| formula | symmetry | theory | result | expt. |
|---|---|---|---|---|
| orthorhombic lithium thioindate | Pna2₁, no. 33 | HSE06 hybrid DFT | lattice constant a 6.951 Å; lattice constant b 8.105 Å; lattice constant c 6.511 Å | a = 6.874, b = 8.033, c = 6.462 Å (orthorhombic wurtzite-type (beta-NaFeO2 type), Pna21 setting, X-ray diffraction, on the paper's own axes) |
| YGG (yttrium gallium garnet) | - | r²SCAN+rVV10 | lattice constant a 12.250 Å | a = 12.27 Å (garnet) |
| iron aluminate spinel | - | r2SCAN meta-GGA | lattice constant a 8.132 Å | a = 8.1 Å (spinel, 298 K) |
| olivine-type lithium nickel phosphate | - | rev-vdW-DF2 | lattice constant a 10.017 Å; lattice constant b 5.858 Å; lattice constant c 4.688 Å | a = 10.036, b = 5.856, c = 4.676 Å (powder X-ray diffraction, on the paper's own axes) |